Calculations on tetragonal CoPtPdNi5 intermetallic in P4/mmm with GGA-PBEsol yield a ΔE_f of 0.01 eV atom⁻¹.
With HSE, we obtain for Sn3AsO4F3 in P1 (on the lattice of Ge3AsO4F3) a theoretical smallest direct gap of 4.263 eV.
With HSE, we obtain for open-framework silicon (Si24) in Cmcm (under uniaxial strain of +0.8% in the [001] direction) an a-axis length of 3.817 angstrom, a b lattice parameter of 10.67 angstrom, a lattice constant c of 12.77 angstrom, a density of 2.152 g/cm^3, a mean NN distance of 2.338 angstrom and a shortest Si–neighbor distance in the first coordination shell of 2.332 angstrom. When Si (Cmcm) is measured, a = 3.818, b = 10.692, c = 12.637 Å (powder X-ray diffraction, on the paper's own axes). When unstrained Si (Si24, Cmcm) is measured, the density is 2.163 g/cm³.
Calculations on tetragonal Re3Fe7Ni2Pd2 intermetallic in P4mm (keeping the Mn3Fe7Ni2Pd2 lattice) with GGA-PBEsol yield a density of states N(E) averaged over approximately E_F ± 0.4 eV of 1.069 states/eV per atom, a spin polarisation near the Fermi level of -20.71 % and a largest single-site spin moment (m_max) of 2.686 μ_B.
With rVV10, we obtain for C22H12S2 in P1 a volume per atom of 10.3 A^3/atom. Measurements on it find a volume of 10.47 Å³/atom (93 K, diffraction).
With PET-OMAD-S (machine-learned potential), we obtain for rhombohedral Cd2SbCl in R3m (keeping the Cd2AsCl lattice) (remark: without LO-TO splitting) a highest optical phonon frequency at Γ of 223 cm^-1.
Calculations on NaCu2LaP2 in P-3m1 with vdW-DF2 yield a density of states N(E) averaged over approximately E_F ± 0.2 eV of 0.080 states/eV per atom.
With r²SCAN, we obtain for tetragonal UAsS in P4/nmm (remark: doubtful) a bulk modulus B_0 of 88 GPa. Experiment gives it a bulk modulus of 105 GPa (high-pressure energy-dispersive X-ray diffraction).
Calculations on rhombohedral Ge13C3 in R3m with GGA-PBEsol yield a ΔE_f of 0.44 eV atom⁻¹.
With HSE, we obtain for trigonal niobium chromium aluminum carbide NbCr3Al2C2 in P3m1 ((0001)-plane biaxial strain: -3%) a strain energy per atom of 28.28 meV per atom and a ⟨σ_∥⟩ (tension positive) of -13.52 GPa.
With MACE-MPA-0 (machine-learned potential), we obtain for trigonal zirconium hafnium gallium carbide ZrHfGaC in P3m1 a ΔE_f of -0.78 eV atom⁻¹.
With HSE, we obtain for monoclinic Au2CdGeSe3Te in Cm a theoretical smallest direct gap of 0.363 eV.
With GGA-PBEsol, we obtain for tungsten bronze K2LaNb5O15 ((001)-plane biaxial strain: -1.2%) a softest optical mode frequency at q = 0 (negative if unstable) of -208.5 cm^-1, a direction-averaged optical dielectric constant of 6.008, a polarization-averaged long-wavelength refractive index of 2.451 and a birefringence n_∥ − n_⊥ relative to the optic axis of 0.075.
With HSE06+BSE, we obtain for rhombohedral SbTlF6 in R-3 a binding energy of the first direct exciton of 2.077 eV, an E_X (lowest bright state) of 3.951 eV and an index of refraction at 589 nm (excitons included) of 1.704.
With HSE06+D3, we obtain for orthorhombic O (oxygen) in Cmme a volume per atom of 12.7 A^3/atom.
With PET-OMat-S (machine-learned potential), we obtain for orthorhombic MgIn2GaSn2 intermetallic in Ibam a polycrystalline shear modulus in the Voigt-Reuss-Hill approximation of 6.58 GPa, an isotropic Young's modulus in the Voigt–Reuss–Hill (VRH) scheme of 18.64 GPa, a Voigt-Reuss-Hill Poisson ratio ν_VRH of 0.417, a polycrystalline longitudinal sound velocity of 2.811 km/s, a polycrystalline transverse sound velocity of 1.059 km/s and a Debye temperature from elastic constants of 120.0 K.
Calculations on hexagonal KIBr2 in P6_3/mmc with mTASK yield an electron effective mass m* of 1.45 m₀.
With RPA@PBEsol, we obtain for hexagonal SrAu3Ni2 intermetallic in P6/mmm (remark: doubtful: it includes the strain energy of another functional's geometry) a ΔE_f of -0.25 eV atom⁻¹.
Calculations on hexagonal titanium aluminum boride TiAlB4 in P6/mmm ((11-20)-plane biaxial strain: +3%) with GGA-PBEsol yield a density of states N(E) averaged over approximately E_F ± 0.4 eV of 0.214 states/eV per atom, a strain energy per atom of 24.83 meV per atom and a ⟨σ_∥⟩ (tension positive) of 14.87 GPa.
Calculations on monoclinic Ag2Ta2Se5S in Cm (under uniaxial strain of -1% in the [010] direction) with r²SCAN yield a longest S bond length in the first coordination shell of 2.698 angstrom and an avg. transverse strain ε_T of 0.207 %.
Calculations on triclinic cadmium zinc mercury sulfide Cd4ZnHgS6 in P1 with r²SCAN yield an electron effective mass m* of 0.14 m₀.
Calculations on tetragonal Sn5S2SeTe2 in I4mm with LAK yield a ΔE_f of -0.26 eV atom⁻¹.
With vdW-DF-cx, we obtain for Ruddlesden–Popper Sr3Ti2O7 in I4/mmm ((110)-plane biaxial strain: -1.5%) a theoretical smallest direct gap of 2.194 eV.
Calculations on TbTe in Fm-3m (-2% biaxial strain in the (110) plane) with LDA (VWN) yield a density of states N(E) averaged over approximately E_F ± 0.2 eV of 7.382 states/eV per atom, an average Fermi velocity of 0.463 10⁵ m/s, a spin polarisation near the Fermi level of -94.59 % and a largest single-site spin moment (m_max) of 5.609 μ_B.